Calculated properties

monoclinic GeSnS₂Se₂ (Cm, no. 8) by DFT-LDA -> mean atomic volume 21.6 Å3/atom
rhombohedral Lu₂C₃N₆ (R3̄c, no. 167) by GGA-PBEsol -> mean atomic volume 15.1 Å3/atom; vs measured: volume 15.13 Å³/atom (293 K, diffraction)
trigonal ScSiTe₃ (P3̄1m, no. 162) by rVV10 -> mean atomic volume 31.1 Å3/atom
chalcopyrite AgGaTe₂ by SOGGA -> mean atomic volume 29.4 Å3/atom; vs measured: volume 29.51 Å³/atom (diffraction)
tetragonal BaPt₂As (I4̄2d, no. 122), P = 0.5 GPa by GGA-PBEsol -> mean atomic volume 26.9 Å3/atom
hexagonal Mo₂AuC (P6₃/mmc, no. 194) by DFT-LDA -> mean atomic volume 13.5 Å3/atom
1T-HfS2 (P-3m1) by rev-vdW-DF2 -> mean atomic volume 22.2 Å3/atom
orthorhombic Eu₂BiSb₂ (Immm, no. 71) by r²SCAN -> mean atomic volume 31.7 Å3/atom
Rb2NbSeCl5 (I4mm) by r²SCAN+D3(BJ)-ATM -> mean atomic volume 28.5 Å3/atom
rhombohedral NbAs (R3m, no. 160) by HSE -> mean atomic volume 17.5 Å3/atom; vs measured: NbAs (I41md): volume 17.39 Å³/atom (diffraction)
PtB (P4/nmm) by r²SCAN -> mean atomic volume 11.6 Å3/atom; vs measured: PtB (P63/mmc): volume 9.91 Å³/atom (diffraction)
monoclinic SnMoS₄ (Cm, no. 8), +4.5% (100) biaxial strain by DFT-LDA -> mean atomic volume 20.1 Å3/atom
MnFeInGa (Pmmm) by HSE -> mean atomic volume 16.7 Å3/atom
LiTaN2 (I-42d) by vdW-DF-C09 -> mean atomic volume 13.0 Å3/atom
trigonal SrCa₂Te₃ (P3̄m1, no. 164) by PET-OMAD-S (machine-learned potential) -> mean atomic volume 32.7 Å3/atom
SrBiPO6 (P312) by r²SCAN -> mean atomic volume 13.4 Å3/atom
tetragonal Ti₂PdSb₃ (P4̄m2, no. 115) by HSE -> mean atomic volume 20.0 Å3/atom
orthorhombic GaIn₂AlN₄ (Cmmm, no. 65) by GGA-PBEsol -> mean atomic volume 11.1 Å3/atom
tetragonal Sr₄IrRu (P4/mmm, no. 123) by r²SCAN -> mean atomic volume 31.4 Å3/atom
tetragonal Al₆P₃As₂Sb (P4̄m2, no. 115) by GFN1-xTB (tight binding) -> mean atomic volume 21.9 Å3/atom
hexagonal Ru₂Pt (P6̄m2, no. 187) by r²SCAN -> mean atomic volume 14.1 Å3/atom
rhombohedral ordered Si₀.₃Ge₀.₇ (R3m, no. 160), +2% (0001) biaxial strain by AM05 -> mean atomic volume 22.9 Å3/atom
WMo2S2Se4 (Cm), -1.2% uniaxial strain along [010] by r²SCAN+D3(BJ) -> mean atomic volume 19.5 Å3/atom
HfGeO4 (Cmmm), at 10 GPa by GGA-PBEsol -> mean atomic volume 10.6 Å3/atom; vs measured: HfGeO4 (I41/a) at ambient pressure: volume 10.34 Å³/atom (diffraction)
B1 CrN by GGA-PBEsol -> mean atomic volume 8.3 Å3/atom; vs measured: volume 8.92 Å³/atom (diffraction)
Mo6As5P (P-62m) by GGA-PBEsol -> mean atomic volume 15.5 Å3/atom
Cs2PbF6 (P-3m1) by PBE0 -> mean atomic volume 20.8 Å3/atom
Ta2AlC MAX phase (P63/mmc) by GGA-PBEsol -> mean atomic volume 14.1 Å3/atom
Ca2MgS3 (Immm) by SevenNet-l3i5 (machine-learned potential) -> mean atomic volume 21.6 Å3/atom
tetragonal Li₂MgHgAs₂ (P4̄m2, no. 115) by r²SCAN -> mean atomic volume 20.2 Å3/atom
rhombohedral HfZrSiP (R3m, no. 160) by r²SCAN -> mean atomic volume 19.2 Å3/atom
MnCo7 (Fm-3m) by GGA-PBEsol -> mean atomic volume 10.4 Å3/atom